r²SCAN gives InLi2Mg [Fm-3m] (on the lattice of MgAg2In) a calculated electronic band gap of 0.00 eV.
Experimentally, SnO2 (P42/mnm) has a band gap of 3.54 eV (rutile, 298 K, direct). HSE06@PBE gives rutile tin dioxide a calculated electronic band gap of 2.72 eV.
In the lab, unstrained BaTiO3 (tetragonal, P4mm) shows a band gap of 3.2 eV. GW (G₀W₀@PBE) gives rhombohedral barium titanate [R3m] (+3% uniaxial strain along [0001], other dimensions held) a calculated electronic band gap of 4.15 eV.
Measurements on KYS2 (R-3m) find a band gap of 4.01 eV (doped, band edge in photoluminescence excitation). GGA-PBE predicts that KYS2 [R-3m] has a calculated electronic band gap of 2.28 eV.
Measurements on BN (P-6m2) find an optical gap of 6.04 eV (deep-UV cryogenic micro-photoluminescence of the exciton). r²SCAN+rVV10 predicts that BN (boron nitride) [P-6m2] has a calculated electronic band gap of 4.89 eV.
Experiment gives ZnTe (F-43m) a band gap of 2.26 eV (cubic, 300 K). HSE06+D3(BJ) gives zinc-blende ZnTe a calculated electronic band gap of 2.25 eV.
Experimentally, Ca2Pb (Pnma) has a band gap of 0.46 eV (temperature dependence of resistivity). r²SCAN predicts that Ca2Pb (dicalcium plumbide) [Fm-3m] has a calculated electronic band gap of 0.89 eV.
When BaF2 (Fm-3m) at ambient pressure is measured, the band gap is 10.6 eV (probably a direct gap, at 298 K, by two-photon absorption). PBEsol+D3 gives cubic BaF2 [Fm-3m] (at 4 GPa) a calculated electronic band gap of 7.11 eV.